orthorhombic GeS in Pnma, sheet, 2 layers | PBE0@PBE | electron affinity (EA) 2.88 eV; vs expt.: GeS (Pnma): electron affinity 4.11 eV (photoemission ionisation energy minus band gap)
PH4I in P4/nmm, #129, 2D sheet, 2 monolayers | DFT-LDA | electron affinity (EA) 3.53 eV